Compound & Space group & System & Theory & Remark & Result & measured \\
\hline
ordered Ca0.5Sr0.5O2 & C2/m & - & MACE-MPA-0+D3(BJ) (machine-learned potential) & - & Debye temperature from elastic wave velocities 399.0 K & - \\
In2GaAlSb4 & Cm & - & PBE+D3 & doubtful & Debye temperature from elastic wave velocities 219.4 K & - \\
LiCr3O8 & Pnnm & - & GGA-PBEsol & not the ground state & Debye temperature from elastic wave velocities 510.8 K & - \\
CrHfCN & Cm & - & MACE-MPA-0 (machine-learned potential) & - & Debye temperature from elastic wave velocities 519.8 K & - \\
chalcopyrite ZnSiAs2 & I-42d & - & GGA-PBEsol & - & Debye temperature from elastic wave velocities 364.8 K & Debye temperature = 347 K (chalcopyrite, calorimetric, 0 K value, low-temperature specific heat) \\
InYAl2N4 & P-42m & - & GGA-PBEsol & - & Debye temperature from elastic wave velocities 472.3 K & - \\
CuAu-ordered GaP0.5As0.5 & P-4m2 & - & PBE+D3(BJ) & - & Debye temperature from elastic wave velocities 375.7 K & - \\
ordered Ge0.25Si0.75 & P-4m2 & - & GGA-PBEsol & - & Debye temperature from elastic wave velocities 520.8 K & - \\
rocksalt GaN & - & - & PET-OMAD-S (machine-learned potential) & - & Debye temperature from elastic wave velocities 715.1 K & GaN (P63mc): Debye temperature = 592 K (calorimetric, T→0 limit from published cryogenic heat capacities) \\
fluorite-type PtGa2 & Fm-3m & - & r²SCAN & doubtful & Debye temperature from elastic wave velocities 179.7 K & - \\
Ni & Fm-3m & - & DFT-LDA & - & Debye temperature from elastic wave velocities 526.0 K & Debye temperature = 375 K (coarse-grained) \\
SnSi5 & C2/m & - & PET-OMat-S (machine-learned potential) & - & Debye temperature from elastic wave velocities 448.4 K & - \\
Si & C2/m & - & modified Tersoff (force field) & - & Debye temperature from elastic wave velocities 469.8 K & Si (Fd-3m): Debye temperature = 640 K (bulk value) \\
anatase-type ZrO2 & I41/amd & - & PET-OMat-S (machine-learned potential) & - & Debye temperature from elastic wave velocities 419.6 K & - \\
CaSrSn2Se6 & Fm-3m & - & SevenNet-l3i5 (machine-learned potential) & - & Debye temperature from elastic wave velocities 196.9 K & - \\
NaTa2O5 & Cmmm & - & MACE-MPA-0 (machine-learned potential) & - & Debye temperature from elastic wave velocities 413.9 K & - \\
La2PN & P4/mmm & at the lattice parameters of Y2PN & GGA-PBE & - & Debye temperature from elastic wave velocities 361.7 K & - \\
Ti2Pt2SiGe & P-4m2 & - & r²SCAN & - & Debye temperature from elastic wave velocities 357.4 K & - \\
Ca2ZrTiO6 & P4mm & - & rigid-ion Morse (force field) & doubtful: it relaxed to a cell whose proportions differ from the given one's by over 8% & Debye temperature from elastic wave velocities 635.9 K & - \\
Al4PAs2Sb & P3m1 & - & GGA-PBE & - & Debye temperature from elastic wave velocities 368.8 K; hole effective mass (harmonic mean over directions) 0.271 m₀ & - \\
MgCd2ZnS4 & P3m1 & - & GGA-PBEsol & - & Debye temperature from elastic wave velocities 259.1 K & - \\
GaC2N & P2221 & - & SevenNet-0 (machine-learned potential) & doubtful: it relaxed to a cell whose proportions differ from the given one's by over 8% & Debye temperature from elastic wave velocities 805.9 K & - \\
TiTaSi2 & P4/mmm & - & r²SCAN & - & Debye temperature from elastic wave velocities 367.1 K & - \\
ordered Ge0.5Si4.5C & Cm & - & PET-OMAD-S (machine-learned potential) & - & Debye temperature from elastic wave velocities 603.3 K & - \\